Cu3Se2S in Cmcm, neutral Cu vacancy, Cu-rich / r2SCAN / formation energy 0.71 eV
Li2CuPO4 in #63 / HSE06 / volume 10.5 Å³ per atom
ordered Mg0.75Cd0.25O(100) surface in #139 / r2SCAN / surface energy 0.81 J/m²
Ba4MnRh4Cu(001) surface in #10 / r2SCAN / work function 2.28 eV
Bi8Mo7Se14S12 in #143 / r²SCAN+rVV10 / magnetic moment 0.00 μB per atom
Sc7Ta8N16(0001) surface in #166 / r2SCAN / work function 6.22 eV
LaBiMg6O9 in #2, element: O, temperature: 1200, vacancies: 2 / PET-MAD corrected by r²SCAN, by classical dynamics (remark: from a line fitted to a curved Arrhenius plot) / activation energy of O's diffusion with 2% of its sites empty, in dynamics under a potential corrected by DFT 0.74 eV
Tb2O3 in #12 / HSE06 (remark: 4f levels left out) / calculated band gap 5.48 eV; vs measured: Tb2O3 (Ia-3): band gap = 3.8 eV (optical edge)